Calculated properties

PBE+D3(BJ) run on gamma-GaSe (R3m) finished: theoretical smallest direct gap = 0.787 eV [experiment: band gap = 2.1 eV (Photoluminescence)]
GGA-PBEsol run on zinc-blende CdS, -2% [001] uniaxial strain finished: theoretical smallest direct gap = 0.959 eV [experiment: unstrained CdS (cubic, F-43m): band gap = 2.5 eV (298 K)]